DFT results

Calculations on SnAgPd2 (P4/mmm, no. 123) with DFT (PBEsol) yield a lowest zone-center optical phonon frequency (negative if imaginary) of 97.69 cm^-1.

Calculations on TiCo2Ga (Fm-3m) with DFT (PBEsol) yield a Debye characteristic temperature from elastic data of 484.5 K.

With hybrid DFT (HSE06), we obtain for Ga2PdPtSc2 (P-6m2, no. 187) a calculated bandgap of 0.00 eV.

With DFT (r2SCAN), we obtain for Zr2WTaC4 (R-3m, no. 166) a density of states within about 0.2 eV of the Fermi energy of 0.290 states/eV per atom.

Calculations on Pb2SnSiAs4 (I-42m) with DFT (PBEsol) yield an E_f of 0.19 eV atom⁻¹.

Calculations on ZnAuLaSb2 (P3m1, no. 156) with PET-OMat-S (machine-learned potential) yield an E_f of -0.58 eV atom⁻¹.

With PET-OMat-S (machine-learned potential), we obtain for Zr3VMoC5 (Cm) (remark: without LO-TO splitting) a highest phonon wavenumber at q = 0 (without LO–TO splitting) of 654 cm^-1.

With MS2, we obtain for Ga2Au2LuMg2 (R-3m, no. 166) (on the lattice of Mg2ScAu2Ga2) a density of states within about 0.2 eV of the Fermi energy of 0.356 states/eV per atom.

Calculations on CuBiBaS3 (Cmcm, no. 63) with MACE-MPA-0 (machine-learned potential) yield an E_f of -0.93 eV atom⁻¹.

With hybrid DFT (HSE06), we obtain for InSiO3 (P-31m, no. 162) (-2% uniaxial strain along [1-100]) an effective mass of electrons of 0.35 m_e.

With PET-OMat-S (machine-learned potential), we obtain for Ni5Co4Fe3 (Pmm2, no. 25) (+0.5% biaxial strain in the (001) plane) a strain energy of 0.339 meV/atom and an average of the two in-plane principal stresses (tension taken as positive) of 0.984 GPa.

With rMS-RPBEl, we obtain for In2Sn2Te5 (P3m1, no. 156) (P3m1 order with 21% unlike pairs) (remark: doubtful: it includes the strain energy of another functional's geometry) an E_f of -0.25 eV atom⁻¹.

With MACE-MPA-0+D3(BJ) (machine-learned potential), we obtain for Ag2CdGeSe3Te (Cm) a B_0 of 42 GPa.

With hybrid DFT (HSE06), we obtain for Mn2Fe2PtNi3 (C2/m) a calculated bandgap of 0.00 eV.

In the lab, Li (Im-3m) shows a shear modulus of 4 GPa (298 K, Hill average of elastic constants measured by nanoindentation), a Poisson's ratio of 0.381 (acoustic pulse-echo) and a longitudinal speed of sound of 6000 m/s. In the lab, Li (bcc, Im-3m) shows a Young's modulus of 11.7 GPa. In the lab, Li (phase not stated) shows a Debye temperature of 352 K (value at absolute zero). In the lab, Li (β (bcc, A2), Im-3m) shows a transverse speed of sound of 2820 m/s. With CHGNet 0.3.0 (machine-learned potential), we obtain for metallic lithium (I4/mmm, no. 139) (remark: doubtful) a G_H of 8.35 GPa, a polycrystalline Young's modulus (Hill) of 21.93 GPa, a polycrystalline Poisson's ratio ν (Hill average) of 0.314, a longitudinal wave velocity of the polycrystalline aggregate of 7.422 km s⁻¹, a polycrystalline transverse sound velocity of 3.865 km s⁻¹ and a Debye characteristic temperature from elastic data of 469.5 K.

Calculations on HgCd2Se3 (P3m1, no. 156) with PET-OMAD-S (machine-learned potential) yield a cell volume per atom of 28.4 Å³ per atom.

Calculations on In4NPAs2 (P3m1, no. 156) (at 4 GPa) with DFT (PBEsol) yield a cell volume per atom of 22.8 Å³ per atom.

Calculations on AuPd (R-3m, no. 166) (+3% biaxial strain in the (11-20) plane, other dimensions held) with DFT (PBEsol) yield a density of states within about 0.2 eV of the Fermi energy of 0.714 states/eV per atom, an average Fermi velocity of 4.822 10⁵ m/s, a strain energy of 33.79 meV/atom and an average of the two in-plane principal stresses (tension taken as positive) of 10.48 GPa.

With DFT (PBEsol), we obtain for HoAgRb2F6 (I4/m, no. 87) a ρ of 5.105 g cm⁻³, an average nearest-neighbor distance of 2.327 Å, a unit-cell edge length a of 6.282 Å, a lattice parameter c of 9.193 Å and an avg. NN distance at the Ag site (6 neighbors) of 2.412 Å.

Calculations on SnZnTi (P6_3/mmc, no. 194) with HSE12s yield a density of states within about 0.2 eV of the Fermi energy of 0.524 states/eV per atom, a spin polarization near the Fermi level of 30.27 % and a largest atomic spin magnetic moment of 1.383 μB.

Calculations on MoMn2Ga (Fm-3m) with r²SCAN+SOC (remark: doubtful) yield a density of states within about 0.2 eV of the Fermi energy of 0.458 states/eV per atom, a largest atomic spin magnetic moment of 3.445 μB and a largest absolute orbital contribution to an atom's magnetic moment of 0.008 μB.

Calculations on silicon diphosphate (P6_3/m, no. 176) (+1% biaxial strain in the (0001) plane) with WC yield an effective mass of electrons of 0.67 m_e.

Calculations on Rh2Sr2GeSi (P4mm, no. 99) with DFT (PBEsol) yield an E_f of -0.76 eV atom⁻¹.

With rev-vdW-DF2, we obtain for TaHfVS6 (R3, no. 146) a cell volume per atom of 19.6 Å³ per atom.